Calculated properties

HfZr2GeO8 (Amm2), at p = 6 GPa by PBE0@PBE => calculated smallest direct gap 5.151 eV
SnPt2S6 (P-31m), +1% biaxial strain in the (0001) plane by GLLB-SC => calculated smallest direct gap 1.257 eV
BPO4 (I222), +3% uniaxial deformation along [100], cell otherwise fixed by LDA => calculated smallest direct gap 5.730 eV
In3AlP2As2 (Cm) by HSE06@PBE => calculated smallest direct gap 1.321 eV
Sc2GeSiO7 (Cm) by revTPSS => calculated smallest direct gap 4.898 eV
BaPbTi2O6 (Cm), using the BaPbZr2O6 cell parameters by PBEsol => calculated smallest direct gap 3.155 eV
Ge2ZrTiO6 (I4mm), at 15 GPa by r2SCAN => calculated smallest direct gap 2.427 eV
GaB2N3 (Imm2), +0.8% equibiaxial strain in (001) by HSE06@PBE => calculated smallest direct gap 4.529 eV
Zn4GeSiO8 (I-4) by r2SCAN => calculated smallest direct gap 3.055 eV
Ga3P2N (Cc), -2.4% uniaxial deformation along [010], cell otherwise fixed by PBE => calculated smallest direct gap 1.060 eV
BiVO4 (P4/nbm) by WC => calculated smallest direct gap 1.408 eV
wurtzite GaAs (P63mc) by PBEsol => calculated smallest direct gap 0.387 eV; vs measured: GaAs (zincblende, F-43m): band gap 1.42 eV (298 K)
NaAgSe (P4/nmm) by HSE06 => calculated smallest direct gap 1.075 eV
AlBN2 (P-3m1) by PBE0@PBE => calculated smallest direct gap 4.305 eV
aktashite (Cu6Hg3As4S12), +1.5% uniaxial deformation along [0001], cell otherwise fixed by HSE06 => calculated smallest direct gap 1.126 eV
2H-GaP, -2.4% uniaxial deformation along [0001], cell otherwise fixed by PBEsol+SOC => calculated smallest direct gap 1.147 eV; vs measured: GaP (P63mc): band gap 2.19 eV (nanostructure, film, 10 K, photoluminescence excitation)
stannite-type Cu2ZnGeSe4 by TASK => calculated smallest direct gap 0.433 eV; vs measured: Cu2ZnGeSe4 (I-4): band gap 1.38 eV (powder, diffuse reflectance)
In6PAs5 (P3m1), +1.2% equibiaxial strain in (0001) by HSE06 => calculated smallest direct gap 0.355 eV
ScNbO4 (P-4m2) by GW (G0W0 from PBE) => calculated smallest direct gap 3.327 eV; vs measured: ScNbO4 (monoclinic wolframite-type, P2/c): band gap 4.8 eV (powder, UV-vis diffuse reflectance)
ordered W0.75Mo0.25O3 (I4mm) by PBEsol => calculated smallest direct gap 0.345 eV
ZnSiN2 (R3m), at p = 10 GPa by MS2 => calculated smallest direct gap 1.116 eV
ScAlO3 (R32), +2.4% uniaxial strain along [0001] by LDA => calculated smallest direct gap 4.370 eV
Ba2HgZnO4 (P4/mmm), -2% equibiaxial strain in (001) by HSEsol => calculated smallest direct gap 1.911 eV
MgZn2O3 (P3m1), -3% uniaxial strain along [1-100] by GLLB-SC => calculated smallest direct gap 3.075 eV; vs measured: MgZn2O3 (alloy, P63mc): band gap 3.99 eV (film, optical transmission)
InGa2ScN4 (P3m1), +1% uniaxial strain along [0001] by GW (G0W0 from PBE) => calculated smallest direct gap 1.915 eV
BaCaTi2O6 (P4/mmm), on the lattice of BaSrTi2O6 by HSEsol => calculated smallest direct gap 3.451 eV
LaOBiSe2 (P4/nmm), on the lattice of LaOBiS2 by HSE03 => calculated smallest direct gap 0.636 eV
LiBGeO4 (I-4) by r2SCAN => calculated smallest direct gap 5.550 eV
InBN2 (P3m1) by r2SCAN => calculated smallest direct gap 1.116 eV
SnGe2O6 (C2), using the SnSi2O6 cell parameters by HSE06@PBE => calculated smallest direct gap 4.454 eV
Ge3SeTe2 (C2/m), at p = 2 GPa by TASK (remark: doubtful: the gap is so narrow that the bands may be crossed or inverted) => calculated smallest direct gap 0.051 eV
Ba3SnTi2O9 (P4/mmm), -0.5% equibiaxial strain in (100) by PBEsol => calculated smallest direct gap 1.887 eV